Calculations on NaLiCu2O4 (space group Cm) with r2SCAN yield a calculated smallest direct gap of 0.75 eV.

With HSE06, we obtain for Ho2O13Te5 (space group P-1) (remark: 4f levels left out) a calculated smallest direct gap of 4.27 eV, a calculated fundamental gap including spin–orbit effects of 4.13 eV and a calculated direct gap Eg,dir with spin-orbit coupling included of 4.23 eV.

Calculations on Li4PbO4 (space group Cmcm) with HSE06 yield a calculated smallest direct gap of 3.00 eV, a calculated fundamental gap including spin–orbit effects of 3.02 eV and a calculated direct gap Eg,dir with spin-orbit coupling included of 3.02 eV.

Calculations on Ba2HfN4Pu (space group P4mm) with HSE06 yield a calculated smallest direct gap of 1.57 eV.

With HSE06, we obtain for Cd2HfNa3O6 (space group C2/m) a calculated smallest direct gap of 0.33 eV.

Calculations on CsSrPrBr6 (space group P-31c) with HSE06 (remark: 4f levels left out) yield a calculated smallest direct gap of 5.66 eV.

With HSE06, we obtain for AgHgAsS3 (space group Cc) a calculated smallest direct gap of 2.24 eV, a calculated fundamental gap including spin–orbit effects of 2.09 eV and a calculated direct gap Eg,dir with spin-orbit coupling included of 2.24 eV. In experiments on it, the band gap is 1.9 eV (powder).

Calculations on RbCm(SO4)2 (space group P2/c) with HSE06 yield a calculated smallest direct gap of 7.03 eV and a calculated fundamental gap including spin–orbit effects of 6.27 eV.

With HSE06, we obtain for F6HPuTl (space group P1) a calculated smallest direct gap of 3.09 eV.

With HSE06, we obtain for SrIn2S4 (space group Cccm) a calculated smallest direct gap of 3.31 eV and a calculated fundamental gap including spin–orbit effects of 3.26 eV.

Calculations on AgCl5S (space group Imma) with HSE06 yield a calculated smallest direct gap of 1.98 eV and a calculated fundamental gap including spin–orbit effects of 1.78 eV.

With HSE06, we obtain for ITeY (space group Pmmn) a calculated smallest direct gap of 2.08 eV, a calculated fundamental gap including spin–orbit effects of 1.79 eV and a calculated direct gap Eg,dir with spin-orbit coupling included of 1.84 eV.

Calculations on N2OSi2 (space group Cmc2_1) with HSE06 yield a calculated smallest direct gap of 6.61 eV and a calculated fundamental gap including spin–orbit effects of 6.61 eV.

Calculations on EuGeSe4Sr (space group Ama2) with HSE06 yield a calculated smallest direct gap of 1.91 eV.

With HSE06, we obtain for AsBiCa4I2 (space group P2/m) a calculated smallest direct gap of 1.52 eV, a calculated fundamental gap including spin–orbit effects of 1.16 eV and a calculated direct gap Eg,dir with spin-orbit coupling included of 1.19 eV.

With r2SCAN+rVV10, we obtain for SSb2Sr4 (space group Cmce) a calculated smallest direct gap of 1.44 eV and a calculated fundamental gap including spin–orbit effects of 1.25 eV.